DFT results

## CuS<sub>2</sub> [R-3m, No. 166]
PET-OMAD-S (machine-learned potential) results
atomic volume: 16.7 Å³/atom
lab value: CuS2 (P21): volume = 15.50 Å³/atom (293 K, diffraction)

## PdV<sub>2</sub> [Fd-3m, No. 227], neutral interstitial H atom (H<sub>i</sub>), 24-atom cell
HSE06 results
DOS within ~0.4 eV of E<sub>F</sub>: 0.639 states/eV per atom

## Ca4Zn2N2BiSb [I4/mmm]
HSE06 results
DOS within ~0.4 eV of E<sub>F</sub>: 0.076 states/eV per atom

## Al<sub>4</sub>NiCo<sub>2</sub> [R3m, No. 160]
EAM (force field) results
polycrystalline shear modulus in the Voigt-Reuss-Hill approximation: 44.12 GPa
VRH Young's modulus: 118.4 GPa
stiffness matrix element C11: 165.3 GPa
stiffness matrix element C12: 80.60 GPa
stiffness matrix element C13: 112.5 GPa
stiffness matrix element C33: 212.7 GPa

## SnGaCa [P6<sub>3</sub>/mmc, No. 194], neutral vacant Ca site (Va<sub>Ca</sub>) (next to 6 Sn), 36-atom cell, from the pure elements
PBEsol results
formation energy E<sub>f</sub>: 2.27 eV

## BiAgSr [P4/nmm, No. 129], (001) facet, 7.5 Å film
HSE03 results
conduction band minimum below the vacuum level: 2.37 eV

## YLaS<sub>2</sub> [R-3m, No. 166], (11-20) facet, 7.9 Å film
HSE06 results
remark: doubtful: it includes the strain energy of another functional's geometry
surface energy: 1.08 J/m2

## Ni2AuIn2 [P4/mbm], Hg substituting for In, 1 in 12
r2SCAN results
energy of substitution: 0.81 eV

## Sn<sub>4</sub>CuAu<sub>2</sub>Co [P3m1, No. 156], neutral antisite Cu on the Au sublattice (Cu<sub>Au</sub>) (next to 1 Au, 1 Cu and 6 Sn), 32-atom cell, from the pure elements
PET-OMat-S (machine-learned potential) results
formation energy E<sub>f</sub>: 0.42 eV

## 2H-YCuO2 [P63/mmc], As substituting for O, 1 in 16
HSE06 results
remark: doubtful: it includes the strain energy of another functional's geometry
energy of substitution: 6.09 eV

## SmN [Fm-3m, No. 225]
HISS results
magnetic moment per atom: 2.50 μ_B/atom
lab value: net moment = 0.0175 μB/atom (roughly, with spin and orbital parts nearly cancelling)

## wolframite-type FeMoO₄(110) surface, 3.6 Å film
HSE06 results
max. atomic spin moment m<sub>s</sub>: 3.344 μ_B